DFT results

* (010) Pd5Se surface in C2/m, monoclinic, 8.7-Å-thick slab: DFT (PBEsol) specific surface energy 1.3 J m-2
* SnPt5 in Cmmm, orthorhombic: r2SCAN meta-GGA mean atomic volume 16 Å3/atom
* Pt2Co3Fe3 in Fmmm, orthorhombic: N12 density of states within about 0.4 eV of the Fermi energy 1.126 states/eV per atom, spin polarization P close to the Fermi level -33.45 %, maximum atom-resolved spin moment 2.612 μ_B
* Zn2BeMgTe4 in Pm, monoclinic: DFT (PBEsol) εs 10
* Ti8ZnSb2 in C2/m, (110) surface, 7.8 Å film: HSE06 hybrid DFT (remark: doubtful: it includes the strain energy of another functional's geometry) specific surface energy 1.8 J m-2
* L12 Fe3Pt in Pm-3m: AM05 density of states within about 0.4 eV of the Fermi energy 1.159 states/eV per atom, spin polarization P close to the Fermi level -51.04 %, maximum atom-resolved spin moment 2.698 μ_B [observed: ordered moment = 2.7 μB (for Fe)]
* (100) Zn2Au2Sr surface in P4/nmm, tetragonal, 4.5-Å-thick slab: r2SCAN meta-GGA average distance from each atom to its closest neighbor 2.692 angstrom, film thickness t from the outermost nuclear positions 2.704 angstrom, minimum interatomic distance 2.563 angstrom
* Cd2MgS3, (10-10)-oriented slab, ~10 Å thick ({211} of the parent cubic lattice), outermost Cd replaced by Mn: r2SCAN meta-GGA maximum atom-resolved spin moment 4.297 μ_B
* In3PdIrTi3 in P-6, hexagonal, Zr_Ti defect, on 1 of 9 sublattice sites: DFT-LDA density of states within about 0.4 eV of the Fermi energy 0.704 states/eV per atom
* TiTe2 in P6_3mc, hexagonal, 2D slab, 4-layer stack: r2SCAN+D3(BJ) density of states within about 0.2 eV of the Fermi energy 0.420 states/eV per atom
* In4CuAg2 in C2/m, monoclinic: MACE-MPA-0 (machine-learned potential) formation energy 0.0 eV/atom
* AlGaMgSe2TeS in P1, triclinic: r2SCAN meta-GGA mean atomic volume 26 Å3/atom
* MoZnO4 in C2/m, monoclinic, V_Mo^{0} defect (site 2 of 2), 24-atom host supercell, chemical potentials taken from the elemental phases: HSE06 hybrid DFT formation energy 10.7 eV
* AgLa2Si2 in C2/m, monoclinic: r2SCAN meta-GGA (remark: doubtful: it includes the strain energy of another functional's geometry) formation energy -0.7 eV/atom
* (100) CrRbI3 surface in C2/m, monoclinic, 6.8-Å-thick slab: DFT (PBEsol) specific surface energy 0.1 J m-2
* PdNiAuIn2 in P3m1, (11-20) surface, 8.8 Å film: HISS density of states within about 0.2 eV of the Fermi energy 0.304 states/eV per atom
* (001) bct Sn surface in I4/mmm, tetragonal, 21.9-Å-thick slab: optB86b-vdW density of states within about 0.2 eV of the Fermi energy 0.530 states/eV per atom
* (110) CuBaAs surface in I4_1md, tetragonal, 4.7-Å-thick slab: r2SCAN meta-GGA conduction band minimum below the vacuum level 2.4 eV
* (100) NiDySb2 surface in P4/nmm, tetragonal, 4.3-Å-thick slab: PBEsol+SOC density of states within about 0.2 eV of the Fermi energy 2.200 states/eV per atom, maximum atom-resolved spin moment 4.403 μ_B, max. abs. orbital moment on a single atom 2.855 μ_B
* CaYPt4In2 in P-6m2: DFT (PBEsol) bulk modulus B 121 GPa
* Hf2MnRh in P4/mmm: DFT (PBEsol) formation energy -0.6 eV/atom
* Co2Pu in Fd-3m, cubic: DFT-LDA (remark: doubtful) density of states within about 0.4 eV of the Fermi energy 2.337 states/eV per atom, spin polarization P close to the Fermi level 68.93 %, maximum atom-resolved spin moment 4.346 μ_B
* Cs2TlAs in Amm2, (010) surface, 11.2 Å film: r2SCAN meta-GGA theoretical minimum direct energy gap 0.388 eV
* PtTa2Se6, neutral Se vacancy (site 1 of 3) in a sheet, 27-atom cell: DFT (PBEsol) density of states within about 0.4 eV of the Fermi energy 0.273 states/eV per atom